Calculated properties

DFT (r2SCAN) run on Ga₂YZn (P4/nmm) finished: electronic DOS in a window of about ±0.2 eV centered on the Fermi energy = 0.511 states/eV per atom
DFT (PBEsol) run on MgZrAu (P4/nmm) finished: elastic stiffness constant C33 = 77.12 GPa, elastic stiffness constant C44 = 65.75 GPa, νH = 0.271, polycrystalline longitudinal sound velocity = 3.843 km/s, aggregate shear-wave velocity VS = 2.155 km/s, Debye temperature (elastic) = 264.2 K
DFT (PBEsol) run on Ba2Ag4Sn3P (P-4m2) finished: V/N = 24.7 Å3/atom
DFT (PBEsol) run on Bi₅Ir₂O₁₂ (C2/m) finished: electronic DOS in a window of about ±0.4 eV centered on the Fermi energy = 0.313 states/eV per atom
DFT (PBEsol) run on InPd₂Pt₃ (Fddd), under biaxial strain of -2% in the (001) plane finished: electronic DOS in a window of about ±0.4 eV centered on the Fermi energy = 0.839 states/eV per atom, avg. in-plane stress (+ = tension) = -5.726 GPa
DD-r2SCANH run on PtS₂ (R-3m), at 8 GPa finished: calculated smallest direct gap = 1.564 eV
rev-vdW-DF2 run on V2Zr2Se7Te (Pm) finished: calculated bandgap = 0.00 eV
DFT (r2SCAN) run on spinel CoFe₂O₄ (Fd-3m) finished: formation enthalpy = -1.48 eV atom⁻¹; vs expt.: formation enthalpy = -1089 kJ/mol (298 K, Kubaschewski's thermochemical tables)
DFT (PBEsol) run on GeO2 (C2/m) finished: electron effective mass m* = 0.54 m₀
M11 run on CF₄ (C2/c) finished: calculated bandgap = 17.39 eV
DFT (PBEsol) run on Co3CuAl4 (P4/mmm) finished: cell length a = 2.824 Å, c = 11.69 Å, crystallographic density Dx = 6.207 g/cm^3, mean nearest-neighbor separation = 2.458 Å
PET-MAD-S 1.6 (machine-learned potential) run on BeGe₂HgP₄ (Ama2) finished: aggregate shear-wave velocity VS = 2.987 km/s, Debye temperature (elastic) = 364.5 K
DFT-LDA run on Ti3Co4Cu (R-3m) finished: electronic DOS in a window of about ±0.2 eV centered on the Fermi energy = 0.796 states/eV per atom
DFT (PBEsol) run on NaCl-type SY finished: V/N = 20.3 Å3/atom; vs expt.: volume = 20.65 Å³/atom (diffraction)
DFT (r2SCAN) run on GaMgNi₂ (P4₂/mmc) finished: crystallographic density Dx = 6.911 g/cm^3, mean nearest-neighbor separation = 2.497 Å, cell length a = 5.947 Å, c = 5.745 Å
DFT (PBEsol) run on GeZr (P6₃/mmc), initial structure: wurtzite finished: V/N = 24.5 Å3/atom
DFT (PBEsol) run on Ag₈Fe (I4/mmm) (remark: not the ground state) finished: formation enthalpy = 0.16 eV atom⁻¹
SOGGA11-X run on stannite CdCu₂SiTe₄, under biaxial strain of -3% in the (100) plane finished: calculated bandgap = 2.85 eV
DFT (r2SCAN) run on CoIn₆ (P4/mmm), -1% uniaxial deformation along [100] finished: V/N = 23.0 Å3/atom
MACE-MPA-0+D3(BJ) (machine-learned potential) run on BiK₂O₄Sb (C2) finished: V/N = 18.6 Å3/atom
DFT (PBEsol) run on Hf2CrZn (P4/mmm), on the lattice of Ti2CrZn finished: calculated bandgap = 0.00 eV
SCAN+rVV10 run on W (Im-3m), -2.25% uniaxial strain along [111] finished: V/N = 15.5 Å3/atom; vs expt.: unstrained W (Im-3m): volume = 15.85 Å³/atom (298 K, diffraction)
hybrid DFT (HSE06) run on C₈Si₅Sn₃ (P3m1), at 1 GPa finished: electronic DOS in a window of about ±0.4 eV centered on the Fermi energy = 0.134 states/eV per atom
PET-OMAD-S (machine-learned potential) run on AuIr₅ (P4/mmm) finished: elastic stiffness constant C44 = 136.9 GPa, νH = 0.282, polycrystalline longitudinal sound velocity = 4.822 km/s, aggregate shear-wave velocity VS = 2.655 km/s, Debye temperature (elastic) = 361.2 K